Simulation summary

crystal, space group, functional, B0 [GPa], experimental value
NaCaZrTaO₆, P2₁, DFT (r2SCAN), 147, -
Ag2V2O7, C2/c, r²SCAN+U, 56, -
Hf₂Nb₃C₂, I4/mmm, DFT (r2SCAN), 198, -
La₃NTe, Pnma, r²SCAN+rVV10, 67, -
NbGaAl2, I-4m2, DFT (r2SCAN), 137, -
CsScReIr4As2, P4/mmm, DFT (r2SCAN), 80, -
Ac₄Co₃WO₁₂, P2₁/c, r²SCAN+U, 125, -
Hf₄TlGaPbN₂, P3m1, DFT (r2SCAN), 134, -
MgTaNb2, P4/nmm, r²SCAN+rVV10, 106, -
Sc₂Sb, P4/nmm, DFT (r2SCAN), 76, -
PrPtSi, I4₁md, DFT (r2SCAN), 121, -
MnAs (manganese arsenide), P4/nmm, DFT (r2SCAN), 24, "MnAs (P63/mmc): bulk modulus = 28.8 GPa (single crystal, Reuss value from compliances measured by Dörfler and Bärner)"
Mo3Zn2N, P4132, DFT (r2SCAN), 242, -
CsCuTiSeS₂, Cmcm, r²SCAN+rVV10, 45, -
Na₃LiDy₄Cu₂₄O₃₂, Im3̄, r²SCAN+U, 164, -
B2AsP, I-42d, DFT (r2SCAN), 155, -